With HSE06+D3, we obtain for ZnGa2SiSb4 (#17) a computed least direct gap of 0.82 eV, a computed band gap with spin-orbit coupling of 0.47 eV, a density of 5.54 g/cm³ and an energy above competing phases of 41 meV/atom.
With r2SCAN with spin-orbit coupling, we obtain for Ga3P2Se (#164) a band gap by r2SCAN with spin-orbit coupling of 0.50 eV.
Calculations on NbSe2 (#194) with GGA-PBEsol yield a magnetic moment of 0.00 μB per atom.
Calculations on BaCuO2 (#63) with r2SCANh yield a computed least direct gap of 2.48 eV, a computed band gap with spin-orbit coupling of 2.47 eV, a density of 5.91 g/cm³ and an energy above competing phases of -26 meV/atom.
With r²SCAN, we obtain for AlHfTe3 (#148) a density of 6.05 g/cm³, an energy above competing phases of 107 meV/atom and a cohesive energy of 4.04 eV/atom.
With r²SCAN, we obtain for Na3CaSi8 (#115) a redness a* less yellowness b* of 10.
With r²SCAN, we obtain for Al4ZrCN4 (R3m) a formation energy of -1.37 eV per atom.
Calculations on Na3Au5S4 (Ccc2) (temperature: 300) with Boltzmann equation in the hybrid HSE06 yield a mean lattice thermal conductivity at 300 K by the Boltzmann equation in HSE06 of 0.73 W/(m K), a lattice thermal conductivity in its worst direction at 300 K by the Boltzmann equation in HSE06 of 0.51 W/(m K), a ratio of the best direction's lattice thermal conductivity to the worst's at 300 K by the Boltzmann equation in HSE06 of 1.73, a mean width of the phonons, as a share of their frequency, in HSE06 at 300 K of 4.2 % and a share of the lattice thermal conductivity that is tunnelling between modes in HSE06 at 300 K of 22 %.
With HSE06 (with r2SCAN's spin-orbit coupling added), we obtain for LiCu4B10C10N10I5 (#1) (gap: HSE06, wavelength: 589, thickness: 500) a computed band gap with spin-orbit coupling of 0.80 eV and a computed excess of the least direct gap over the band gap with spin-orbit coupling of 0.00 eV.
Calculations on RuAl2 (#194) with HSE06+D3 yield a volume of 15.3 Å³ per atom.
With r²SCAN, we obtain for Zr5O2N (C2/c) a spread of the superconducting gap over the Fermi surface in r2SCAN of 30 %, a coherence length without defects in r2SCAN of 161 nm, a London penetration depth without defects in r2SCAN of 124 nm, a product of λ and the phonons' mean square energy in r2SCAN of 451 meV² and a logarithmic mean energy of the phonons that couple in r2SCAN of 25.0 meV.
With r²SCAN, we obtain for CaY4Ga3 (#140) a volume of 26.1 Å³ per atom.
With Boltzmann equation in r2SCAN, we obtain for BeWO4 (#216) (temperature: 300, grain: 20) a mean width of the phonons, as a share of their frequency, at 300 K by the Boltzmann equation in r2SCAN of 58.11 %.
Calculations on Sc10Ti4N15 (#12) with r²SCAN yield a bulk modulus of 214 GPa.
Calculations on ludwigite-type Cu2CoO2(BO3) with r2SCAN+U yield a density of 5.54 g/cm³ and an energy above competing phases of 38 meV/atom.
Calculations on MgCr2O4 (Fd-3m) with r2SCAN+U yield a computed band gap of 3.25 eV. In the lab, MgCr2O4 (Fd-3m) shows a band gap of 3.1 eV (nanostructure).
Calculations on AgCdZn2 (#63) with r²SCAN yield a shear modulus of 33 GPa and a Young's modulus of 87 GPa.
Calculations on ordered Cs0.5Rb0.5LaSiO4 (#4) (temperature: 300) with Boltzmann equation in PET-MAD, on a structure that the potential relaxed and DFT didn't yield a mean lattice thermal conductivity at 300 K by the Boltzmann equation in a learned potential of 1.28 W/(m K), a lattice thermal conductivity in its best direction at 300 K by the Boltzmann equation in a learned potential of 1.50 W/(m K), a lattice thermal conductivity in its worst direction at 300 K by the Boltzmann equation in a learned potential of 1.04 W/(m K), a ratio of the best direction's lattice thermal conductivity to the worst's at 300 K by the Boltzmann equation in a learned potential of 1.45, a mean lattice thermal conductivity with one isotope of each element at 300 K by the Boltzmann equation in a learned potential of 1.29 W/(m K) and a mean width of the phonons, as a share of their frequency, at 300 K by the Boltzmann equation in a learned potential of 2.80 %.
Calculations on the (100) surface of zinc-blende GaSb (F-43m) with r2SCAN+rVV10 yield a surface energy of 0.88 J/m².
Calculations on CuBe2BS4 (#121) with r²SCAN yield an electronic permittivity by r2SCAN of 6.21.
Calculations on Pa2Ru4ZnSn (P4/mmm) with r²SCAN yield a density of 12.30 g/cm³, an energy above competing phases of 115 meV/atom, a cohesive energy of 5.74 eV/atom and a states at Fermi level of 0.358 per eV per atom.
With r2SCAN+rVV10 with the gap of HSE06, with independent particles, we obtain for Li2MgGeTe4 (#82) a film's extinction coefficient k at 248 nm of 1.56 and a film's refractive index n at 248 nm of 3.13.
Calculations on K2Ti3O7 (P21/m) with r2SCAN+U yield a magnetic moment of 0.00 μB per atom.
With r²SCAN, we obtain for BeP2 (P21/c) a formation energy of -0.39 eV per atom.